At the GGA-PBE level, LaLuTa2O8 (P2) shows an average distance from the La site to its 6 nearest neighbors of 2.425 Å.
At the HSE level, α-boron (R-3m, rhombohedral) shows a computed band gap Eg of 2.11 eV. Experimentally, B (phase not stated) has a band gap of 1.5 eV (300 K).
According to GGA-PBE, Mg₂AuIn intermetallic (Pmm2, orthorhombic) has a mean atomic volume of 21.1 Å³/atom.
At the TPSS level, WMoO6 (P4/n) (+1.5% biaxial strain in the (001) plane) shows a computed lowest direct bandgap of 0.199 eV.
According to GGA-PBE, the hafnium niobium nitride Hf₄NbN₅ (I4/mmm, tetragonal) (+2.4% biaxial strain in (100), no Poisson relaxation) has a computed band gap Eg of 0.00 eV.
At the RPBE level, HfGeN₂ (P4/mmm, tetragonal) (remark: doubtful: it includes the strain energy of another functional's geometry) shows a formation energy from the elements of -0.31 eV per atom.
At the AM05 level, zinc-blende mercury selenide shows a mean atomic volume of 29.3 Å³/atom. When it is measured, the volume is 28.15 Å³/atom (diffraction).
According to GGA-PBEsol, Al₂AsSb (P-4m2, tetragonal) (-3% [100] uniaxial strain, lateral dimensions fixed) has a conduction-band effective mass of 0.16 mₑ.